Calculated properties

* Ir<sub>2</sub>Ba<sub>3</sub>H<sub>12</sub> in P-3m1, No. 164: DFT-r2SCAN computed energy band gap 3.50 eV
* UThSb<sub>4</sub> in P4mm, No. 99: r²SCAN+rVV10 E<sub>f</sub> -0.73 eV/atom
* layered Li2MnO3 in C2/m: PBE+U E<sub>f</sub> -2.10 eV/atom [lab value: formation enthalpy = -1230 kJ/mol (powder, quoted experimental value)]
* CoLiCs<sub>2</sub>Cl<sub>6</sub> in R-3m, No. 166: DFT-HSE06 computed energy band gap 3.23 eV
* UMnF<sub>6</sub> in Fm-3m, No. 225: r²SCAN+U D<sub>calc</sub> 4.27 g/cm3
* W<sub>2</sub>Ta<sub>3</sub> in I4/mmm, No. 139: DFT-r2SCAN magnetic moment per atom 0.00 Bohr magnetons per atom
* HgBiO<sub>2</sub>I in P2<sub>1</sub>/m, No. 11: DFT-HSE06 computed lowest direct bandgap 2.74 eV
* Pt<sub>2</sub>RbO<sub>3</sub> in R-3m, No. 166: DFT-PBE D<sub>calc</sub> 7.68 g/cm3, energy above the convex hull of competing phases 8 meV per atom, cohesive energy per atom 4.27 eV/atom